DFT results

formula	space group	system	expt.	functional	remark	result
magnesium antimonide (Mg3Sb2)	No. 164	-	band gap = 0.8 eV	PBE0	-	computed band gap 1.24 eV
ordered Hg0.5Zn0.5S	No. 186	+2.4% uniaxial strain along [11-20]	-	r2SCAN	-	computed smallest direct gap 0.751 eV
2H-GaS	-	+4.5% biaxial strain in the (0001) plane, other dimensions held	unstrained GaS (layered hexagonal, P63/mmc): highest zone-centre phonon = 359 cm⁻¹ (Raman spectroscopy)	PBE+D3	without LO-TO splitting	highest zone-center phonon frequency 331 cm-1
niobium oxide (NbO2)	No. 205	-	NbO2 (I41/a): volume = 11.69 Å³/atom (diffraction)	r2SCAN	-	volume 10.8 Å³/atom
scandium nitride (ScN)	No. 186	on the lattice of InN	ScN (Fm-3m): bulk modulus = 221 GPa (powder, synchrotron XRD in a diamond anvil cell to 53.9 GPa)	SevenNet-l3i5 (machine-learned potential)	-	bulk modulus 95 GPa
indium chromium iron oxide (InCr2Fe3O9)	No. 63	-	-	PBE+U	-	formation energy -1.92 eV/atom
niobium iridium phosphide (Nb4Ir3P8)	No. 115	-	-	PBEsol	doubtful: it includes the strain energy of another functional's geometry	formation energy -0.53 eV/atom
SnPbSeTe	-	two-dimensional crystal	-	PBEsol	doubtful	ionization energy 4.37 eV
In3GaN4	P63mc	-	-	PET-OMAD-S (machine-learned potential)	-	volume 14.4 Å³/atom
SbVP2Br2	P-6m2	-	-	revPBE	-	density of states within about 0.2 eV of the Fermi level 0.559 states/eV per atom
BaSrZrSnO6	No. 216	-1.2% biaxial strain in the (001) plane	-	SevenNet-l3i5+D3(BJ) (machine-learned potential)	-	energy relative to the unstrained cell 4.440 meV/atom; mean in-plane stress, positive in tension -4.212 GPa
potassium magnesium scandium nitride (KMgScN2)	No. 115	-	-	PBE+rVV10L	-	elastic constant C13 9.98 GPa; elastic constant C33 67.91 GPa; elastic constant C44 3.75 GPa; Poisson's ratio (Hill average) 0.302
TaAl3 intermetallic	No. 65	-	-	EAM (force field)	doubtful: it relaxed to a cell whose proportions differ from the given one's by over 8%; without LO-TO splitting	highest zone-center phonon frequency 285 cm-1
molybdenum vanadium sulfide (MoVS4)	No. 187	+3% biaxial strain in the (0001) plane	-	rev-vdW-DF2	-	density of states within about 0.2 eV of the Fermi level 0.332 states/eV per atom; spin polarisation near the Fermi level -51.82 %; largest spin moment on one atom 0.730 μB; energy relative to the unstrained cell 22.69 meV/atom; mean in-plane stress, positive in tension 6.788 GPa
bismuth selenide (Bi2Se3)	No. 62	-1% biaxial strain in the (100) plane	-	CHGNet 0.3.0+D3(BJ) (machine-learned potential)	-	energy relative to the unstrained cell 0.484 meV/atom; mean in-plane stress, positive in tension -0.281 GPa
bismuth scandium oxide (BiScO3)	No. 140	-	-	PBE	-	computed smallest direct gap 1.287 eV
CdCr2S4 thiospinel	-	+0.5% biaxial strain in the (001) plane	unstrained CdCr2S4 (normal cubic spinel, Fd-3m): ordered moment = 3 μB (single crystal, for Cr, 2 K, SQUID magnetometry)	r2SCAN	-	largest spin moment on one atom 2.808 μB; energy relative to the unstrained cell 0.306 meV/atom; mean in-plane stress, positive in tension 0.501 GPa
hafnium zirconium tungsten fluoride (HfZr2WF12)	No. 166	-	-	LDA	-	density 4.883 g/cm³; mean distance to the nearest neighbour 2.017 Å; lattice constant a 6.169 Å; lattice constant c 23.92 Å; mean distance from the F site to its 2 nearest neighbours 2.042 Å
CdGa2Bi2 intermetallic	No. 65	-	-	LDA	doubtful: it includes the strain energy of another functional's geometry	formation energy 0.18 eV/atom
Al3PAs2	No. 156	+1.5% biaxial strain in the (0001) plane, other dimensions held	-	PBE+D3(BJ)	-	energy relative to the unstrained cell 5.744 meV/atom; mean in-plane stress, positive in tension 2.699 GPa
ScTaPd2Si2	R3m	-	-	GW (G0W0 from PBEsol)	-	computed smallest direct gap 1.604 eV
ordered ZnSn0.5Ge0.5O3	No. 146	+2.4% biaxial strain in the (0001) plane	-	LDA	-	volume 10.5 Å³/atom
RuCo2Pt3Ni2	P4mm	-	-	PBE	-	density of states within about 0.2 eV of the Fermi level 1.204 states/eV per atom; spin polarisation near the Fermi level -35.87 %; largest spin moment on one atom 1.872 μB
Ga2BAs3	P3m1	-1% biaxial strain in the (0001) plane	-	r2SCAN	-	volume 19.5 Å³/atom
ordered Nb0.5Ta0.5Al3	No. 12	-	-	PBE	-	density of states within about 0.2 eV of the Fermi level 0.141 states/eV per atom
AuAgAl4 intermetallic	No. 66	-	-	PBE	doubtful: it includes the strain energy of another functional's geometry	formation energy -0.11 eV/atom
CoCrS2Br2	-	two-dimensional crystal, +1.6% biaxial strain in its plane	-	PET-OMat-S (machine-learned potential)	-	energy relative to the unstrained cell 4.140 meV/atom; mean in-plane stress, positive in tension 1.503 N/m
ordered GeS0.75Se0.25	No. 65	-	-	PET-OMat-S (machine-learned potential)	-	shear modulus (Hill average) 34.25 GPa; Young's modulus (Hill average) 86.36 GPa; Poisson's ratio (Hill average) 0.261; longitudinal speed of sound in a polycrystal 4.770 km/s; transverse speed of sound in a polycrystal 2.714 km/s; elastic Debye temperature 326.7 K
ordered Hf0.5Zr0.5F4	No. 3	-	-	PBE+D3(BJ)	doubtful	hole mass (harmonic mean over directions) 5.106 m_e
barium manganese molybdenum oxide (Ba2MnMoO6)	No. 225	+4.5% biaxial strain in the (001) plane	-	PBEsol	-	density 6.345 g/cm³; mean distance to the nearest neighbour 2.132 Å; shortest distance from Mn to its first shell of neighbours 1.945 Å; longest distance from Mn to its first shell of neighbours 2.232 Å; strain normal to the (001) plane -3.168 %
tin platinum sulfide (SnPtS4)	No. 10	-	-	PBE+D3(BJ)	-	volume 20.0 Å³/atom
lead aluminum zirconium oxide (PbAl2ZrO6)	No. 121	at 20 GPa	-	r2SCAN	-	lattice constant a 5.061 Å; lattice constant c 7.442 Å; density 7.811 g/cm³; mean distance to the nearest neighbour 1.947 Å; shortest distance from Zr to its first shell of neighbours 2.105 Å; longest distance from Zr to its first shell of neighbours 2.105 Å